DFT results

When MgZnO2 (alloy, P63mc) is measured, the band gap is 4.5 eV (film).
Task: estimate the SCAN result for MgZnO2 (space group P-4m2) (+1% biaxial strain in the (001) plane).
Answer: calculated minimum direct energy gap 2.193 eV

Q: What does rVV10 give for In1 S3 Si1 (space group P-31m)?
A: The formation energy is -0.69 eV atom⁻¹.

Task: estimate the HSE result for Hg1 Se1 Te3 Zn3 (space group R3m).
Answer: calculated minimum direct energy gap 0.715 eV

Q: What does BEEF-vdW give for CdI2-type silicon disulfide (uniaxial strain ε = +1% along [11-20])?
A: The energy relative to the unstrained structure is 0.978 meV per atom and the σ (uniaxial, tension positive) is 1.671 GPa.

Task: estimate the HSE result for the Pt-Au compound PtAu5 (space group Cmmm) ((100) biaxial strain, ε = -2.4%).
Answer: lowest ω_opt(Γ) (< 0 if imaginary) 65.70 1/cm

As measured, PdSe (P42/mbc) has a volume of 19.50 Å³/atom (153 K, diffraction).
Q: What does vdW-DF3-opt1 give for palladium(II) selenide (space group P42/mmc)?
A: The cell volume per atom is 21.7 Å^3/atom.

Experiment gives unstrained Ge (4-layer polytype, P63/mmc) a highest zone-centre phonon of 299 cm⁻¹ (powder, Raman).
Q: What does Tersoff (force field) give for hexagonal-diamond Ge (space group P63/mmc) (+4.5% shear strain between [0001] and [11-20]) (remark: without LO-TO splitting)?
A: The ω_max(Γ) is 339 1/cm.

Task: estimate the r²SCAN+D3(BJ)-ATM result for the Rb-K-Zn-Sn compound RbKZnSn (space group P21/m).
Answer: cell volume per atom 36.4 Å^3/atom

Task: estimate the GGA-PBEsol result for Ge2 H6 K1 Na1 (space group Pm).
Answer: lowest ω_opt(Γ) (< 0 if imaginary) 61.04 1/cm, relative permittivity ε_r (electronic contribution, averaged over directions) 4.584 and mean long-wavelength refractive index 2.141

Q: What does GGA-PBEsol give for Ti2VC2 (titanium vanadium carbide) (space group R-3m)?
A: The formation energy is -0.70 eV atom⁻¹.

Task: estimate the PET-OMat-S (machine-learned potential) result for ordered Sn0.3Ge0.1Si0.6 (space group R3m).
Answer: cell volume per atom 25.1 Å^3/atom

Task: estimate the HSE result for ordered InAs0.8Sb0.2 (space group R3m) (uniaxial strain ε = +0.75% along [11-20]).
Answer: energy relative to the unstrained structure 0.325 meV per atom and σ (uniaxial, tension positive) 0.531 GPa